Computed values

When the titanium carbide Ti8C5 in R-3m (ε_biax = -0.5% in the (11-20) plane) is calculated with PBEsol, the lattice constant a is 6.056 Å, the lattice constant c is 14.65 Å, the density is 4.724 g/cm³, the mean distance to the nearest neighbour is 2.091 Å, the shortest distance from C to its first shell of neighbours is 2.081 Å and the longest distance from C to its first shell of neighbours is 2.144 Å. When unstrained Ti8C5 (trigonal ordered, R-3m) is measured, a = 6.115, c = 14.9 Å.
When the strontium hafnium tin oxide Sr3Hf2SnO9 in P-3m1 (ε_biax = -0.8% in the (0001) plane) is calculated with PBEsol, the lattice constant a is 5.729 Å, the lattice constant c is 7.120 Å, the density is 7.241 g/cm³, the mean distance to the nearest neighbour is 2.200 Å, the shortest distance from Hf to its first shell of neighbours is 2.035 Å and the longest distance from Hf to its first shell of neighbours is 2.039 Å.
We ran SevenNet-0 (machine-learned potential) on Cs6OI4 in R-3c and found that its energy of formation is -1.51 eV/atom.
When the calcium titanium tin oxide Ca2TiSnO6 in P4/mmm (P = 6 GPa) is calculated with PBE, the theoretical band gap is 1.91 eV.
When SnSi3Ge4 in P-4m2 (uniaxial [001] strain of +0.8%) is calculated with PBE (remark: doubtful: the gap is so narrow that the bands may be inverted), the mean electron mass is 0.14 m_e.
We ran PBEsol on InGaAl4N6 in Cm (remark: doubtful) and found that its hole mass (harmonic mean over directions) is 0.808 m_e.
When WMo2 intermetallic in I4/mmm is calculated with PBE, the volume is 15.9 Å³/atom.
We ran PET-OMat-S+D3(BJ) (machine-learned potential) on the zirconium titanium tin sulfide Zr2TiSnS8 in C2/c and found that its shear modulus (Hill average) is 28.33 GPa, its Young's modulus (Hill average) is 70.55 GPa, its highest zone-centre vibration of the computed cell is 344.9 cm⁻¹, its energy relative to the C2/m order with 67% unlike pairs is -1.376 meV/atom, its Poisson's ratio (Hill average) is 0.245 and its longitudinal speed of sound in a polycrystal is 4.678 km/s.
When CsV2P2 in I4/mmm is calculated with PBE (remark: doubtful: it includes the strain energy of another functional's geometry), the energy of formation is -0.52 eV/atom.
When CSi2 in C2/m is calculated with PBE, the density of states within about 0.2 eV of the Fermi level is 0.192 states/eV per atom.
We ran r²SCAN+rVV10 on the tungsten molybdenum selenide WMoSe6 in Amm2 and found that its density of states within about 0.2 eV of the Fermi level is 0.417 states/eV per atom.
We ran GLLB-SC on the indium gallium phosphide In2GaP3 in P3m1 and found that its theoretical band gap is 1.31 eV.
When InGa2Al2N5 in Cm (+2.4% uniaxial strain along [001]) is calculated with PBEsol, the longest distance from In to its first shell of neighbours is 2.146 Å and the mean transverse strain is -0.833 %.
We ran WC on HFeS2 in Cmcm and found that its net moment is 0.18 μB/atom.
We ran PBEsol on Fe6CoPt intermetallic in P4/mmm (ε_biax = -0.5% in the (001) plane) and found that its density of states within about 0.2 eV of the Fermi level is 0.649 states/eV per atom, its spin polarisation near the Fermi level is -38.28 %, its largest spin moment on one atom is 2.682 μB, its energy relative to the unstrained cell is 0.372 meV/atom and its mean in-plane stress, positive in tension is -0.980 GPa.
We ran HSE03 on wurtzite boron phosphide and found that its theoretical smallest direct gap is 3.424 eV. Experimentally, BP (F-43m) has a smallest direct gap of 4.25 eV (film, photo- and electroreflectance).
When Cd3PdN in Pm-3m is calculated with r2SCAN, the density of states within about 0.2 eV of the Fermi level is 0.397 states/eV per atom.
When Sn3S5Se in P3m1 (ε_biax = -2.25% in the (0001) plane) is calculated with r²SCAN+D3(BJ), the theoretical smallest direct gap is 1.519 eV.
We ran PBE+U on defect pyrochlore RbNiCrF6 in Imma and found that its largest spin moment on one atom is 2.900 μB.
We ran LDA on CdZnSSe in P3m1 (+1.2% uniaxial strain along [0001]) and found that its mean electron mass is 0.08 m_e.
When the indium gallium telluride In5Ga3Te8 in P3m1 (constrained to the In5Ga3Se8 lattice) is calculated with r²SCAN+D3(BJ), the mean distance to the nearest neighbour is 2.621 Å and the mean distance from the Te site to its 3 nearest neighbours is 2.685 Å.
We ran PBE+U on the lanthanum yttrium cobalt oxide LaYCo2O6 in P-3m1 (remark: not the ground state) and found that its density of states within about 0.2 eV of the Fermi level is 0.329 states/eV per atom, its spin polarisation near the Fermi level is -45.07 % and its largest spin moment on one atom is 3.035 μB.
When the magnesium cadmium zinc telluride MgCdZnTe3 in P3m1 (ε_biax = +0.5% in the (0001) plane) is calculated with PBE, the mean electron mass is 0.10 m_e.
We ran CHGNet 0.3.0 (machine-learned potential) on the magnesium zinc oxide MgZn3O4 in Amm2 (uniaxial [001] strain of +1.5%) and found that its volume is 13.0 Å³/atom.
We ran PET-MAD-S 1.6 (machine-learned potential) on rock-salt zirconium mononitride in Fm-3m and found that its bulk modulus is 209 GPa. Measurements on ZrN (Fm-3m) find a bulk modulus of 216 GPa (single crystal, from measured single-crystal elastic constants).
When the thallium gallium aluminum arsenide TlGa3AlAs5 in R3m is calculated with GFN1-xTB (tight binding), the lowest optical phonon at the zone centre (negative if imaginary) is 21.28 cm⁻¹.
We ran rev-vdW-DF2 on Bi2STe2 in Cm and found that its volume is 31.7 Å³/atom. In experiments on Bi2STe2 (R-3m), the volume is 32.29 Å³/atom (diffraction).
When 2H-silicon carbide in P6_3mc (under biaxial strain of +1.5% in the (0001) plane, other dimensions fixed) is calculated with PBEsol, the energy relative to the unstrained cell is 8.331 meV/atom and the mean in-plane stress, positive in tension is 8.630 GPa.
We ran r2SCAN on wurtzite SiGe (uniaxial [1-100] strain of +2%) and found that its energy relative to the unstrained cell is 4.335 meV/atom and its uniaxial stress, positive in tension is 3.246 GPa.
When the indium gallium selenide InGa3Se4 in P3m1 is calculated with PET-OMAD-S+D3(BJ) (machine-learned potential), the bulk modulus is 39 GPa.
We ran PBEsol on TaNbBi2 intermetallic in Imm2 and found that its volume is 22.3 Å³/atom.
We ran SevenNet-0 (machine-learned potential) on KLiTa2O6 in C2 (+2% biaxial strain in the (010) plane) and found that its energy relative to the unstrained cell is 4.329 meV/atom and its mean in-plane stress, positive in tension is 2.351 GPa.